First-principles data

Q: What does QSGW give for Sc2O2S (scandium oxysulfide) [P-3m1] ([0001] axis strained uniaxially by -3%)?
A: The calculated smallest direct gap is 4.866 eV.

Q: What does r2SCAN give for Heusler AlCo2Ta (-2.25% (001) biaxial strain)?
A: The density of states within about 0.2 eV of the Fermi level is 0.205 states/eV per atom, the mean Fermi velocity is 4.760 10⁵ m/s, the spin polarisation near the Fermi level is 100 %, the largest spin moment on one atom is 1.151 μB, the energy relative to the unstrained cell is 14.24 meV/atom and the mean in-plane stress, positive in tension is -7.896 GPa.
In experiments on unstrained AlCo2Ta (Fm-3m), the ordered moment is 0.75 μB (for Co).

Q: What does HSE06+D3(BJ) give for HfZrTiS6 [P3m1] (+0.75% uniaxial strain along [11-20]) (remark: doubtful)?
A: The volume is 20.3 Å³ per atom.

Task: estimate the MS1 result for LuLaSbTe [R3m].
Answer: density of states within about 0.2 eV of the Fermi level 0.399 states/eV per atom and mean Fermi velocity 6.399 10⁵ m/s

Task: estimate the PET-OMAD-S (machine-learned potential) result for Zr2VC2N [P-3m1].
Answer: volume 11.0 Å³ per atom

Q: What does PBEsol give for ordered Ga0.25In0.75As [P-3m1] (shear strain of +4.5% between the [1-100] and [0001] directions)?
A: The energy relative to the unstrained cell is 4.626 meV/atom and the shear stress is 1.148 GPa.

Task: estimate the HSE06 result for SrSiN2 [Cmce].
Answer: formation energy -1.24 eV per atom

Task: estimate the r2SCAN result for TlSbTe2 [R3m].
Answer: lowest optical phonon at the zone centre (negative if imaginary) 39.47 cm⁻¹

Task: estimate the r2SCAN-L result for MoCuMn2O6 [R3].
Answer: density of states within about 0.2 eV of the Fermi level 0.342 states/eV per atom, spin polarisation near the Fermi level -75.98 % and largest spin moment on one atom 4.054 μB

Task: estimate the r2SCAN+rVV10 result for Co7Ir [Fm-3m].
Answer: volume 11.4 Å³ per atom

Q: What does PBEsol give for ordered Sr0.25Ca0.75S [P4/mmm]?
A: The hole mass (harmonic mean over directions) is 0.478 m_e, the shear modulus (Hill average) is 39.45 GPa, the Young's modulus (Hill average) is 96.77 GPa, the elastic constant C11 is 108.5 GPa and the elastic constant C12 is 46.45 GPa.

Task: estimate the SevenNet-0 (machine-learned potential) result for CdZnH2O2F2 [Pm].
Answer: formation energy -1.59 eV per atom

Task: estimate the PBEsol result for PtRuW2 [P4/mmm].
Answer: elastic constant C33 552.8 GPa, elastic constant C44 225.7 GPa, Drude plasma energy (mean over directions) 6.352 eV, Drude plasma energy (in the basal plane) 6.486 eV, Drude plasma energy (along c) 6.076 eV and resistivity times mean free path, ρλ (mean over directions) 8.653 10⁻¹⁶ Ω m²

Task: estimate the r2SCAN-L result for AlGa2In2P5 [Imm2].
Answer: hole mass (harmonic mean over directions) 0.253 m_e

Q: What does r2SCAN give for CrMoW2 [Fm-3m]?
A: The elastic constant C44 is 123.1 GPa, the Poisson's ratio (Hill average) is 0.292, the longitudinal speed of sound in a polycrystal is 5.790 km/s, the transverse speed of sound in a polycrystal is 3.140 km/s and the elastic Debye temperature is 425.1 K.

Task: estimate the HSE06 result for ZrSi2C3 [Imm2].
Answer: volume 12.1 Å³ per atom

Task: estimate the TASK result for Sn2ZrS2Se4 [P3m1].
Answer: hole mass (harmonic mean over directions) 0.341 m_e

Q: What does SevenNet-0+D3(BJ) (machine-learned potential) give for ZnSrB2O5 [C2]?
A: The formation energy is -2.50 eV per atom.

Task: estimate the LAK result for Ga3Cu2La [P6/mmm].
Answer: volume 18.2 Å³ per atom

Q: What does r2SCAN+D3(BJ) give for AcMgGeBr [R-3m] (P = 1.5 GPa)?
A: The calculated band gap is 1.11 eV.

Q: What does BLYP give for Au2Nb3 [I4/mmm]?
A: The volume is 18.8 Å³ per atom.
In experiments on it, the volume is 17.34 Å³/atom (diffraction).

Q: What does r2SCAN+rVV10 give for PtTeF2 [P2_1/m]?
A: The density is 8.736 g/cm³, the mean distance to the nearest neighbour is 2.163 Å, the lattice constant a is 5.854 Å, the lattice constant b is 3.591 Å, the lattice constant c is 7.016 Å and the β of the conventional cell is 111.6 °.

Task: estimate the PET-MAD-S 1.6 (machine-learned potential) result for ScCuSe2 [P3m1] (remark: without LO-TO splitting).
Answer: highest zone-center phonon 321 cm⁻¹

Q: What does r2SCAN0 give for ordered SrSe0.8Te0.2 [Immm] (under uniaxial strain of +3.6% in the [001] direction, other dimensions fixed)?
A: The calculated band gap is 3.70 eV.

Q: What does DD-RSH-CAM+SOC give for Sr6SbAs2Br3 [C2/m]?
A: The calculated band gap is 2.23 eV.

Task: estimate the HSE06 result for Al2Zn4In [C2/m] (remark: doubtful: it includes the strain energy of another functional's geometry).
Answer: formation energy 0.10 eV per atom

Task: estimate the HSE06+D3 result for Mo2SSe2Te [Pm].
Answer: calculated smallest direct gap 1.819 eV

Q: What does SevenNet-l3i5 (machine-learned potential) give for CoRh2Ir [I-4m2]?
A: The volume is 13.5 Å³ per atom.

Task: estimate the DD-RSH-CAM+SOC result for KLaS2 [R-3m] (-3% uniaxial strain along [1-100]).
Answer: calculated band gap 4.05 eV
Experimentally, KLaS2 (R-3m) has a band gap of 3.82 eV (doped, band edge in photoluminescence excitation).

Task: estimate the HISS result for Ba2SeH2 [P-3m1] (at 8 GPa).
Answer: calculated smallest direct gap 3.168 eV

Task: estimate the r2SCAN+D3(BJ) result for LuBrI2 [P2_1/m].
Answer: lowest optical phonon at the zone centre (negative if imaginary) 30.25 cm⁻¹, mean electronic relative permittivity 4.131 and long-wavelength refractive index (mean over directions) 2.032

Task: estimate the PBEsol result for MgSb2 [I4122].
Answer: bulk modulus 32 GPa